{"compound": "Ca2RhAuN", "space_group": "#123", "method": "r²SCAN", "states at the Fermi level per eV per atom of its element (Ca 3d)": 0.26, "states at the Fermi level per eV per atom of its element (Rh 4d)": 0.46, "states at the Fermi level per eV per atom of its element (Au 5d)": 0.031, "states at the Fermi level per eV per atom of its element (N 2p)": 0.27}
{"compound": "LaCoNi4", "space_group": "#65", "method": "r²SCAN", "volume [Å³ per atom]": 14.2}
{"compound": "EuIn4", "space_group": "#12", "method": "r2SCAN+U", "mean spins with what they induce (Eu) [μB]": 7.12}
{"compound": "Na4MnCl6F", "space_group": "#119", "method": "r2SCAN+U+rVV10", "electron density of states mass [m_e]": 3.0, "effective density of conduction states at 300 K [per cm³]": 1.3e+20, "distance to the next conduction band of its spin [eV]": 2.82, "hole mass [m_e]": 39, "hole density of states mass [m_e]": 13, "effective density of valence states at 300 K [per cm³]": 1.1e+21}
{"compound": "Y5ScIr6", "space_group": "#65", "method": "r²SCAN", "width of hyperbolic range [eV]": 0.00, "mean interband ε2 from 800 to 2500 nm": 47}
{"compound": "YbCo2Al8", "space_group": "#55", "method": "r²SCAN", "volume [Å³ per atom]": 15.7, "experimental value": "volume 16.05 Å³/atom (diffraction)"}
{"compound": "BaAg2Sb2", "space_group": "#129", "method": "r2SCAN+rVV10", "colour CIELAB (L*)": 69, "colour CIELAB (a*)": 0.00, "colour CIELAB (b*)": -8, "colour CIELAB (C*)": 8}
{"compound": "K2Tl2IrO6", "space_group": "#12", "method": "r²SCAN", "site moments (Ir) [μB]": 0.51}
{"compound": "Sc2Pt4GaSi", "space_group": "#38", "method": "r²SCAN", "states at the Fermi level [per eV per atom]": 0.26}
{"compound": "PdZn2", "space_group": "C2/c", "method": "r²SCAN", "mean Bader basin volume (Pd) [Å³]": 17.4, "mean Bader basin volume (Zn) [Å³]": 12.3}
{"compound": "Pr2CuO4 (praseodymium cuprate)", "space_group": "#64", "method": "HSE", "remark": "4f moments left out", "sizes of the largest moments within atomic spheres (Cu) [μB]": 0.69, "experimental value": "Pr2CuO4 (tetragonal): ordered moment 0.4 μB (for Cu, well below Neel temperature, neutron scattering)"}
{"compound": "Li2V(AsO4)(CO3)", "space_group": "P21/m", "method": "HSE", "computed least direct gap [eV]": 3.37}
{"compound": "C10H16CoO10", "space_group": "P-1", "method": "r2SCAN+U+rVV10", "mean spins with what they induce (Co) [μB]": 3}
{"compound": "CsLuMnS3", "space_group": "Cmcm", "method": "r2SCAN+rVV10", "volume [Å³ per atom]": 26.2}
{"compound": "half-Heusler TbPdBi", "method": "HSE", "remark": "4f levels left out", "computed band gap [eV]": 0.32}
{"compound": "Cs3SrSn2Cl9", "space_group": "#164", "method": "r2SCAN+rVV10 shifted to the HSE06 gap", "refractive index at 589 nm (across c)": 1.96, "refractive index at 589 nm (along c)": 1.95}
{"compound": "NiCu8Au2", "space_group": "C2/m", "method": "r²SCAN", "electrons per atom (filled shells, Ni 3d)": 9.0, "band centre from the Fermi level (filled shells, Ni 3d) [eV]": -1.33, "electrons per atom (filled shells, Cu 3d)": 9.8, "band centre from the Fermi level (filled shells, Cu 3d) [eV]": -2.84, "electrons per atom (filled shells, Au 5d)": 9.7, "band centre from the Fermi level (filled shells, Au 5d) [eV]": -5.09}
{"compound": "Sr2Au3ZnSb4", "space_group": "#115", "method": "r2SCAN+rVV10", "mean Bader charge (Sr) [e]": 1.48, "mean Bader charge (Au) [e]": -0.84, "mean Bader charge (Zn) [e]": 0.23, "mean Bader charge (Sb) [e]": -0.17}
{"compound": "SrMgSbI", "space_group": "#166", "method": "r2SCAN with spin–orbit coupling", "valence spin splitting [meV]": 0.00, "valence spin splitting coefficient α [eV Å]": 0.00, "conduction spin splitting [meV]": 0.00, "conduction spin splitting coefficient α [eV Å]": 0.00}
{"compound": "BaAg5Al2", "space_group": "#71", "method": "r²SCAN", "colour CIELAB (L*)": 90, "colour CIELAB (a*)": -1, "colour CIELAB (b*)": 10, "colour CIELAB (C*)": 10}
{"compound": "Sc2Zn6Ge3", "space_group": "P-62m", "method": "r²SCAN", "colour CIELAB (L*)": 83, "colour CIELAB (a*)": -2, "colour CIELAB (b*)": 3, "colour CIELAB (C*)": 3}
{"compound": "Hf3PtCu2", "space_group": "#164", "method": "r²SCAN", "permittivity at 633 nm (ε1)": -5.0, "permittivity at 633 nm (ε2)": 14}
{"compound": "Sc3RhAl3Sn2", "space_group": "#189", "method": "r²SCAN", "wavelength (dip in reflectance) [nm]": 580, "reflectance (dip in reflectance) [%]": 44}
{"compound": "Ti8RhCu3", "space_group": "#123", "method": "r²SCAN", "states at the Fermi level [per eV per atom]": 0.42}
{"compound": "BaPdNp2S4", "space_group": "#63", "method": "r²SCAN", "electron effective mass [electron masses]": 0.90}
{"compound": "PdPtCu6", "space_group": "#123", "method": "r²SCAN", "field gradient Vzz (Pd) [×10²¹ V/m²]": 0.08, "field gradient's asymmetry (Pd)": 0.00, "quadrupole coupling size (Pd) [MHz]": 1.33, "highest NQR line (Pd) [MHz]": 0.399}
{"compound": "Y2Ni2Zn15", "space_group": "R-3m", "method": "r²SCAN", "mean Bader charge (Y) [e]": 1.65, "mean Bader charge (Ni) [e]": -0.34, "mean Bader charge (Zn) [e]": -0.18}
{"compound": "La3AgSnSe7", "space_group": "#173", "method": "r2SCAN+rVV10", "bulk modulus [GPa]": 56}
{"compound": "K2TlAgBr4", "space_group": "#63", "method": "r2SCAN+rVV10", "energy above hull [meV/atom]": 45, "cohesive energy [eV/atom]": 2.96, "density [g/cm³]": 4.43, "formation energy with spin-orbit coupling [eV/atom]": -1.272}
{"compound": "YZnSi", "space_group": "#194", "method": "r²SCAN", "wavelength (dip in reflectance) [nm]": 400, "reflectance (dip in reflectance) [%]": 38}
{"compound": "La2ZrIrAs2O2", "space_group": "#115", "method": "r²SCAN", "formation energy [eV per atom]": -2.25}
{"compound": "PdSi64", "space_group": "#166", "method": "r²SCAN", "distance to the next valence band [eV]": 0.00}